{"compound": "Cu₃AsS₄", "space_group": "P4̄3m", "method": "AM05", "mean atomic volume [A^3/atom]": 18.0, "experiment": "Cu3AsS4 (Pmn21): volume 18.46 Å³/atom (diffraction)"}